Task: estimate the r2SCAN+rVV10 result for MgSnSeTe (P6̄m2, hexagonal).
Answer: unit-cell edge length a 4.478 Å, cell length c 16.32 Å, calculated density 4.097 g/cm3, average nearest-neighbor distance ⟨d_NN⟩ 2.726 Å, shortest Mg–X distance (X in the first shell) 2.683 Å and longest Mg–X distance (X = first-shell neighbor) 2.703 Å

When unstrained YB2 (AlB2 type, P6/mmm) is measured, a = 3.298 Å and the density is 5.07 g/cm³ (calculated from lattice constants, X-ray density).
Task: estimate the GGA-PBE result for AlB2-type YB2 (P6/mmm) (+1.6% biaxial strain in the (0001) plane).
Answer: unit-cell edge length a 3.345 Å, cell length c 3.826 Å, calculated density 4.951 g/cm3, average nearest-neighbor distance ⟨d_NN⟩ 2.194 Å, shortest Y–X distance (X in the first shell) 2.718 Å and longest Y–X distance (X = first-shell neighbor) 2.718 Å

Task: estimate the GGA-PBE result for TiSi₂O₆ (C2, monoclinic) (-2% biaxial strain parallel to (001)).
Answer: unit-cell edge length a 9.269 Å, unit cell dimension b 4.942 Å, cell length c 5.778 Å, calculated density 2.510 g/cm3, average nearest-neighbor distance ⟨d_NN⟩ 1.649 Å and shortest O–X distance (X in the first shell) 1.627 Å

Task: estimate the GGA-PBEsol result for Ba₃HfTi₂O₉ (Cm, monoclinic) (-0.75% biaxial strain parallel to (001)).
Answer: unit-cell edge length a 9.832 Å, unit cell dimension b 5.668 Å, cell length c 7.029 Å, calculated density 7.039 g/cm3, average nearest-neighbor distance ⟨d_NN⟩ 2.153 Å and shortest Ba–X distance (X in the first shell) 2.828 Å

Q: What does GGA-PBE give for Fe₉Pt₂Ge (Cmmm, orthorhombic) (-0.5% uniaxial deformation along [100])?
A: The unit-cell edge length a is 5.190 Å, the unit cell dimension b is 15.72 Å, the cell length c is 3.719 Å, the calculated density is 10.57 g/cm3, the average nearest-neighbor distance ⟨d_NN⟩ is 2.571 Å and the shortest Pt–X distance (X in the first shell) is 2.595 Å.

Q: What does GGA-PBEsol give for Zr₂AlN MAX phase?
A: The unit-cell edge length a is 3.223 Å, the cell length c is 14.32 Å, the calculated density is 5.761 g/cm3, the average nearest-neighbor distance ⟨d_NN⟩ is 2.429 Å, the shortest Zr–X distance (X in the first shell) is 2.248 Å and the longest Zr–X distance (X = first-shell neighbor) is 2.248 Å.

Q: What does GGA-PBEsol give for HfTaN2 (P-6m2) (at 8 GPa)?
A: The unit-cell edge length a is 2.992 Å, the cell length c is 5.468 Å, the calculated density is 15.18 g/cm3, the average nearest-neighbor distance ⟨d_NN⟩ is 2.190 Å, the shortest Hf–X distance (X in the first shell) is 2.229 Å and the longest Hf–X distance (X = first-shell neighbor) is 2.229 Å.

When Bi2WO6 (Aea2) is measured, a = 5.461 Å (nanostructure, powder XRD, on the paper's own axes). When Bi2WO6 (Pca21) is measured, the density is 9.5 g/cm³.
Q: What does GGA-PBEsol give for Bi₂WO₆ (Aea2, orthorhombic)?
A: The unit-cell edge length a is 5.472 Å, the unit cell dimension b is 16.48 Å, the cell length c is 5.475 Å, the calculated density is 9.387 g/cm3, the average nearest-neighbor distance ⟨d_NN⟩ is 1.997 Å and the shortest W–X distance (X in the first shell) is 1.803 Å.

Q: What does GGA-PBEsol give for Li₂NiAlO₄ (C2/m, monoclinic) (+1.5% biaxial strain parallel to (001))?
A: The unit-cell edge length a is 9.763 Å, the unit cell dimension b is 2.885 Å, the cell length c is 4.821 Å, the calculated density is 4.076 g/cm3, the average nearest-neighbor distance ⟨d_NN⟩ is 1.924 Å and the shortest Ni–X distance (X in the first shell) is 1.908 Å.

Q: What does GGA-PBE give for MnGa₂Se₄ (I4̄2m, tetragonal) (-0.8% biaxial strain parallel to (001))?
A: The unit-cell edge length a is 5.488 Å, the cell length c is 11.76 Å, the calculated density is 4.784 g/cm3, the average nearest-neighbor distance ⟨d_NN⟩ is 2.472 Å, the shortest Ga–X distance (X in the first shell) is 2.464 Å and the longest Ga–X distance (X = first-shell neighbor) is 2.464 Å.

Task: estimate the GGA-PBE result for HfNbO₄ (P4̄m2, tetragonal).
Answer: unit-cell edge length a 3.578 Å, cell length c 5.147 Å, calculated density 8.451 g/cm3, average nearest-neighbor distance ⟨d_NN⟩ 2.051 Å, shortest Hf–X distance (X in the first shell) 2.061 Å and longest Hf–X distance (X = first-shell neighbor) 2.061 Å

Task: estimate the GGA-PBE result for AgInAsCl (I212121) (+1% biaxial strain in the (001) plane).
Answer: unit-cell edge length a 6.337 Å, unit cell dimension b 6.779 Å, cell length c 11.20 Å, calculated density 4.596 g/cm3, average nearest-neighbor distance ⟨d_NN⟩ 2.596 Å and shortest Ag–X distance (X in the first shell) 2.542 Å

Task: estimate the PBE+D3(BJ) result for VPt₂Se₄Te₂ (P3̄m1, trigonal) (2 GPa).
Answer: unit-cell edge length a 3.790 Å, cell length c 15.17 Å, calculated density 8.907 g/cm3, average nearest-neighbor distance ⟨d_NN⟩ 2.570 Å, shortest Se–X distance (X in the first shell) 2.557 Å and longest Se–X distance (X = first-shell neighbor) 2.562 Å

Task: estimate the GGA-PBE result for MgCoAu (Amm2) (at 2.5 GPa).
Answer: unit-cell edge length a 4.304 Å, unit cell dimension b 8.517 Å, cell length c 5.027 Å, calculated density 10.10 g/cm3, average nearest-neighbor distance ⟨d_NN⟩ 2.592 Å and shortest Mg–X distance (X in the first shell) 2.673 Å

Measurements on ErCo4B4 (P42/nmc) find a = 5.016, c = 6.989 Å (298 K).
Q: What does GGA-PBE give for ErCo₄B₄ (P4₂/nmc, tetragonal)?
A: The unit-cell edge length a is 4.991 Å and the cell length c is 6.947 Å.

Task: estimate the PBE+D3(BJ) result for W₃MoSe₈ (P6̄m2, hexagonal) (-0.5% biaxial strain parallel to (0001)).
Answer: unit-cell edge length a 3.264 Å, cell length c 25.60 Å, calculated density 8.996 g/cm3, average nearest-neighbor distance ⟨d_NN⟩ 2.531 Å, shortest Se–X distance (X in the first shell) 2.525 Å and longest Se–X distance (X = first-shell neighbor) 2.533 Å

In the lab, LaPd3 (Pm-3m) shows a = 4.228 Å (diffraction).
Q: What does GGA-PBE give for L12 LaPd₃?
A: The unit-cell edge length a is 4.231 Å, the calculated density is 10.05 g/cm3 and the average nearest-neighbor distance ⟨d_NN⟩ is 2.991 Å.

Q: What does GGA-PBE give for SnGeSe₂ (R3̄m, rhombohedral)?
A: The unit-cell edge length a is 4.134 Å, the cell length c is 20.34 Å, the calculated density is 5.781 g/cm3, the average nearest-neighbor distance ⟨d_NN⟩ is 2.894 Å, the shortest Sn–X distance (X in the first shell) is 2.999 Å and the longest Sn–X distance (X = first-shell neighbor) is 2.999 Å.

Q: What does rVV10 give for CoPbH₃ (Cmcm, orthorhombic) (+1.2% biaxial strain parallel to (010))?
A: The unit-cell edge length a is 3.340 Å, the cell length c is 5.134 Å, the calculated density is 7.488 g/cm3, the average nearest-neighbor distance ⟨d_NN⟩ is 1.498 Å, the longest H–X distance (X = first-shell neighbor) is 1.672 Å and the lattice strain Δd/d_0 of the (010) planes is -0.565 %.

Task: estimate the r²SCAN result for Pb₂SSe (C2/m, monoclinic).
Answer: unit-cell edge length a 14.26 Å, unit cell dimension b 4.297 Å, cell length c 7.437 Å, calculated density 7.779 g/cm3, average nearest-neighbor distance ⟨d_NN⟩ 3.018 Å and angle between the a and c axes of the conventional cell 99.97 °

Q: What does GGA-PBEsol give for GeSi3O8 (C2/m) (+1% biaxial strain in the (001) plane)?
A: The unit-cell edge length a is 8.577 Å, the unit cell dimension b is 5.522 Å, the cell length c is 4.218 Å, the calculated density is 4.735 g/cm3, the average nearest-neighbor distance ⟨d_NN⟩ is 1.788 Å and the shortest O–X distance (X in the first shell) is 1.772 Å.

Task: estimate the GGA-PBEsol result for CsPbBrCl₂ perovskite (P4/mmm, tetragonal).
Answer: unit-cell edge length a 5.617 Å, cell length c 5.902 Å, calculated density 4.377 g/cm3, average nearest-neighbor distance ⟨d_NN⟩ 3.070 Å, shortest Cs–X distance (X in the first shell) 3.972 Å and longest Cs–X distance (X = first-shell neighbor) 4.074 Å

Experiment gives LaVO4 (I41/amd) a = 7.457, c = 6.548 Å (powder).
Task: estimate the PBE+U result for tetragonal LaVO4 (I41/amd).
Answer: unit-cell edge length a 7.536 Å and cell length c 6.598 Å

Q: What does GGA-PBEsol give for MgCd₂ZnO₄ (Pm, monoclinic) (+2.4% biaxial strain parallel to (001))?
A: The unit-cell edge length a is 5.397 Å, the unit cell dimension b is 3.487 Å, the cell length c is 5.959 Å, the calculated density is 5.605 g/cm3, the average nearest-neighbor distance ⟨d_NN⟩ is 2.026 Å and the shortest O–X distance (X in the first shell) is 1.959 Å.

Task: estimate the GGA-PBE result for Pt₂GeSi (Pmc2₁, orthorhombic).
Answer: unit-cell edge length a 3.700 Å, unit cell dimension b 6.083 Å, cell length c 5.744 Å, calculated density 12.61 g/cm3 and average nearest-neighbor distance ⟨d_NN⟩ 2.449 Å

Task: estimate the r²SCAN result for SnGeTi₂O₈ (P3, trigonal) (1.5 GPa).
Answer: unit-cell edge length a 5.408 Å, cell length c 9.744 Å, calculated density 2.793 g/cm3, average nearest-neighbor distance ⟨d_NN⟩ 1.781 Å, shortest O–X distance (X in the first shell) 1.717 Å and longest O–X distance (X = first-shell neighbor) 1.935 Å

Task: estimate the r²SCAN result for MgVAsO6 (Cm) (at 3 GPa).
Answer: unit-cell edge length a 9.039 Å, unit cell dimension b 3.501 Å, cell length c 6.509 Å, calculated density 4.273 g/cm3, average nearest-neighbor distance ⟨d_NN⟩ 1.748 Å and shortest As–X distance (X in the first shell) 1.685 Å

Experiment gives Se (P3121) a = 4.364, c = 4.959 Å (trigonal A8, 298 K) and a density of 4.8 g/cm³ (hexagonal-rhombohedral, gray).
Q: What does PBE+D3(BJ) give for Se (P3121)?
A: The unit-cell edge length a is 4.066 Å, the cell length c is 5.130 Å, the calculated density is 5.357 g/cm3, the average nearest-neighbor distance ⟨d_NN⟩ is 2.441 Å, the shortest Se–X distance (X in the first shell) is 2.441 Å and the longest Se–X distance (X = first-shell neighbor) is 2.441 Å.

In experiments on unstrained SiO2 (high quartz (hexagonal, called α in source), P6222), the density is 2.533 g/cm³ (high-temperature form). In experiments on unstrained SiO2 (high-quartz, P6422), a = 5.02, c = 5.48 Å (high-temperature form).
Task: estimate the GGA-PBEsol result for high quartz (SiO₂) (-1.2% biaxial strain parallel to (0001)).
Answer: unit-cell edge length a 5.019 Å, cell length c 5.637 Å, calculated density 2.434 g/cm3, average nearest-neighbor distance ⟨d_NN⟩ 1.612 Å, shortest O–X distance (X in the first shell) 1.612 Å and longest O–X distance (X = first-shell neighbor) 1.612 Å

When Be12Ta (I4/mmm) is measured, a = 7.334, c = 4.267 Å (ThMn12 type) and the density is 4.18 g/cm³ (given as specific gravity).
Task: estimate the GGA-PBEsol result for Be₁₂Ta (I4/mmm, tetragonal).
Answer: unit-cell edge length a 7.275 Å, cell length c 4.195 Å, calculated density 4.324 g/cm3 and average nearest-neighbor distance ⟨d_NN⟩ 2.156 Å

Q: What does GGA-PBEsol give for InAlSb₂ (R3m, rhombohedral) (8 GPa)?
A: The unit-cell edge length a is 4.295 Å, the cell length c is 21.07 Å, the calculated density is 5.704 g/cm3, the average nearest-neighbor distance ⟨d_NN⟩ is 2.595 Å and the mean bond length between the Sb site and its 4 nearest neighbours is 2.633 Å.

Q: What does GGA-PBEsol give for Mn2SeTe (P-6m2) (-1.2% uniaxial strain along [0001])?
A: The unit-cell edge length a is 3.819 Å, the cell length c is 6.142 Å, the calculated density is 6.773 g/cm3, the average nearest-neighbor distance ⟨d_NN⟩ is 2.654 Å, the shortest Mn–X distance (X in the first shell) is 2.619 Å and the longest Mn–X distance (X = first-shell neighbor) is 2.828 Å.